Formula  Symmetry  Case  Method  Result  observed
Li3SbS3 (lithium thioantimonate(III))  R-3  under biaxial strain of -2% in the (0001) plane  DFT (r2SCAN)  unit cell dimension a 6.968 angstrom; unit-cell parameter c 20.39 angstrom; mass density 2.774 g/cm^3; mean nearest-neighbour (NN) spacing 2.432 angstrom; distance from sulfur to the closest atom in its first coordination shell 2.420 angstrom; longest S bond length in the first coordination shell 2.501 angstrom  -
Hf2VIn  P4/mmm  -0.5% biaxial strain in the (001) plane  DFT (r2SCAN)  unit cell dimension a 3.371 angstrom; unit-cell parameter c 6.888 angstrom; mass density 11.09 g/cm^3; mean nearest-neighbour (NN) spacing 2.887 angstrom; distance from hafnium to the closest atom in its first coordination shell 2.829 angstrom; longest Hf bond length in the first coordination shell 3.371 angstrom  -
MgCdHg2Se4  Pmm2  -  DFT (r2SCAN)  unit cell dimension a 4.341 angstrom; b 8.671 angstrom; unit-cell parameter c 6.068 angstrom; mass density 6.206 g/cm^3; mean nearest-neighbour (NN) spacing 2.621 angstrom  -
2H-NbSe2  P63/mmc  +3% uniaxial strain along [1-100]  r2SCAN+D3(BJ)  unit cell dimension a 3.530 angstrom; unit-cell parameter c 12.84 angstrom; mass density 6.136 g/cm^3; mean nearest-neighbour (NN) spacing 2.599 angstrom; distance from selenium to the closest atom in its first coordination shell 2.599 angstrom; longest Se bond length in the first coordination shell 2.622 angstrom  unstrained NbSe2 (P63/mmc): a = 3.44 Å, density = 6.25 g/cm³
Pb2Zn2S3Se  R3m  -  DFT-PBEsol  unit cell dimension a 3.858 angstrom; unit-cell parameter c 39.44 angstrom; mass density 7.060 g/cm^3; mean nearest-neighbour (NN) spacing 2.641 angstrom  -
Ta3Nb2CrC6  P3m1  -  DFT (r2SCAN)  unit cell dimension a 3.153 angstrom; unit-cell parameter c 15.17 angstrom; mass density 10.85 g/cm^3; mean nearest-neighbour (NN) spacing 2.204 angstrom  -
ZrNi2Ge  P63/mmc  under biaxial strain of +1.6% in the (0001) plane  DFT (r2SCAN)  unit cell dimension a 4.094 angstrom; unit-cell parameter c 8.012 angstrom; mass density 8.032 g/cm^3; mean nearest-neighbour (NN) spacing 2.514 angstrom; distance from nickel to the closest atom in its first coordination shell 2.458 angstrom; longest Ni bond length in the first coordination shell 2.724 angstrom  -
Zr3TiTa2Ge4  Amm2  -  DFT (r2SCAN)  unit cell dimension a 3.714 angstrom; b 9.849 angstrom; unit-cell parameter c 9.746 angstrom; mass density 9.074 g/cm^3; mean nearest-neighbour (NN) spacing 2.631 angstrom  -
WGe2 (tungsten digermanide)  I4/mmm  under biaxial strain of +3.6% in the (001) plane  DFT (r2SCAN)  unit cell dimension a 3.443 angstrom; unit-cell parameter c 8.068 angstrom; mass density 11.43 g/cm^3; mean nearest-neighbour (NN) spacing 2.654 angstrom; distance from germanium to the closest atom in its first coordination shell 2.618 angstrom; longest Ge bond length in the first coordination shell 2.816 angstrom  WGe2 (MoSi2 type, I4/mmm): a = 3.32, c = 8.192 Å (Ge-rich limit of homogeneity range, quenched from 77 kbar synthesis, X-ray powder diffraction); unstrained WGe2 (MoSi2 type, I4/mmm): density = 12.1 g/cm³ (X-ray density, Ge-rich limit of homogeneity range, X-ray powder diffraction)
Ge2Te5  C2/m  -  hybrid DFT (HSE06)  unit cell dimension a 14.10 angstrom; b 4.154 angstrom; unit-cell parameter c 9.732 angstrom; mass density 5.639 g/cm^3; mean nearest-neighbour (NN) spacing 2.735 angstrom; angle β between the conventional lattice vectors a and c 126.0 deg  -
Zn4SiGe3O12  Cm  +1% biaxial strain in the (010) plane  hybrid DFT (HSE06)  unit cell dimension a 14.18 angstrom; b 5.632 angstrom; unit-cell parameter c 10.29 angstrom; mass density 4.105 g/cm^3; mean nearest-neighbour (NN) spacing 1.752 angstrom; distance from zinc to the closest atom in its first coordination shell 1.949 angstrom  -
Y2ScInN4  C2/m  -  DFT-PBEsol  unit cell dimension a 10.92 angstrom; b 3.347 angstrom; unit-cell parameter c 5.809 angstrom; mass density 6.246 g/cm^3; mean nearest-neighbour (NN) spacing 2.320 angstrom; angle β between the conventional lattice vectors a and c 99.76 deg  -
chalcopyrite magnesium silicon arsenide  -  -  hybrid DFT (HSE06)  unit cell dimension a 5.911 angstrom; unit-cell parameter c 10.68 angstrom; mass density 3.600 g/cm^3; mean nearest-neighbour (NN) spacing 2.421 angstrom; distance from silicon to the closest atom in its first coordination shell 2.356 angstrom; longest Si bond length in the first coordination shell 2.356 angstrom  a = 5.908, c = 10.6 Å
Cr3B4  Immm  pressurized to 4 GPa  DFT (r2SCAN)  unit cell dimension a 2.887 angstrom; b 2.916 angstrom; unit-cell parameter c 12.93 angstrom; mass density 6.076 g/cm^3; mean nearest-neighbour (NN) spacing 1.911 angstrom; distance from boron to the closest atom in its first coordination shell 1.717 angstrom  Cr3B4 (Immm): a = 2.952, b = 2.986, c = 13.02 Å (diffraction, on the paper's own axes); Cr3B4 (Immm) at ambient pressure: density = 5.763 g/cm³ (X-ray density)
SnAu2H8  P-1  uniaxial strain ∥ [100]: +0.8%  r2SCAN+D3(BJ)  unit cell dimension a 4.626 angstrom; b 4.985 angstrom; unit-cell parameter c 6.093 angstrom; mass density 7.021 g/cm^3; mean nearest-neighbour (NN) spacing 1.733 angstrom; distance from gold to the closest atom in its first coordination shell 1.700 angstrom  -
C16H10HgN4S4  C2  pressurized to 3 GPa  HSE06+D3  unit cell dimension a 22.38 angstrom; b 4.602 angstrom; unit-cell parameter c 7.777 angstrom; mass density 2.590 g/cm^3; mean nearest-neighbour (NN) spacing 1.255 angstrom; distance from sulfur to the closest atom in its first coordination shell 1.628 angstrom  C16H10HgN4S4 (C2): a = 23.066, b = 5.003, c = 8.022 Å (single crystal, 105 K, single-crystal diffraction, on the paper's own axes)
CaF2-type iron disilicide  -  under biaxial strain of +1% in the (111) plane  DFT (r2SCAN)  unit cell dimension a 5.359 angstrom; mass density 4.836 g/cm^3; mean nearest-neighbour (NN) spacing 2.315 angstrom; distance from iron to the closest atom in its first coordination shell 2.315 angstrom; longest Fe bond length in the first coordination shell 2.322 angstrom; strain component in the direction normal to (111) -1.170 %  unstrained FeSi2 (Cmce): density = 4.75 g/cm³ (pycnometry); unstrained FeSi2 (γ, cubic CaF2 type, Fm-3m): a = 5.43 Å (metastable phase)
MgZn3STe3  Amm2  +2% uniaxial strain along [100]  hybrid DFT (HSE06)  unit cell dimension a 4.359 angstrom; b 8.555 angstrom; unit-cell parameter c 11.97 angstrom; mass density 4.726 g/cm^3; mean nearest-neighbour (NN) spacing 2.564 angstrom; distance from zinc to the closest atom in its first coordination shell 2.422 angstrom  -
Cu7Ge  Fm-3m  -  DFT (r2SCAN)  unit cell dimension a 7.248 angstrom; mass density 9.026 g/cm^3; mean nearest-neighbour (NN) spacing 2.563 angstrom  -
Na5CuO2Te  P4/mmm  -  hybrid DFT (HSE06)  unit cell dimension a 4.708 angstrom; unit-cell parameter c 8.432 angstrom; mass density 3.004 g/cm^3; mean nearest-neighbour (NN) spacing 2.275 angstrom; distance from sodium to the closest atom in its first coordination shell 2.369 angstrom; longest Na bond length in the first coordination shell 2.418 angstrom  -
Nb2Mo2CN3  P3m1  uniaxial strain ∥ [0001]: +1.2%  DFT (r2SCAN)  unit cell dimension a 2.913 angstrom; unit-cell parameter c 11.64 angstrom; mass density 8.384 g/cm^3; mean nearest-neighbour (NN) spacing 2.182 angstrom; distance from nitrogen to the closest atom in its first coordination shell 2.146 angstrom; longest N bond length in the first coordination shell 2.336 angstrom  -
C14H10N2  P21/c  -  r2SCAN+D3(BJ)  unit cell dimension a 10.60 angstrom; b 5.497 angstrom; unit-cell parameter c 8.104 angstrom; mass density 1.471 g/cm^3; mean nearest-neighbour (NN) spacing 1.141 angstrom; angle β between the conventional lattice vectors a and c 99.43 deg  a = 10.756, b = 5.601, c = 8.329 Å (single crystal, 296 K, single-crystal X-ray diffraction, on the paper's own axes)
PbSn2Mg2Te5  I4mm  uniaxial strain ∥ [110]: +2%  hybrid DFT (HSE06)  unit cell dimension a 4.482 angstrom; unit-cell parameter c 30.82 angstrom; mass density 6.071 g/cm^3; mean nearest-neighbour (NN) spacing 2.987 angstrom; distance from lead to the closest atom in its first coordination shell 3.137 angstrom; longest Pb bond length in the first coordination shell 3.233 angstrom  -
TiNb3CN3  P3m1  uniaxial strain ∥ [11-20]: -2.4%  DFT (r2SCAN)  unit cell dimension a 3.038 angstrom; unit-cell parameter c 10.79 angstrom; mass density 7.431 g/cm^3; mean nearest-neighbour (NN) spacing 2.172 angstrom; distance from niobium to the closest atom in its first coordination shell 2.170 angstrom; longest Nb bond length in the first coordination shell 2.299 angstrom  -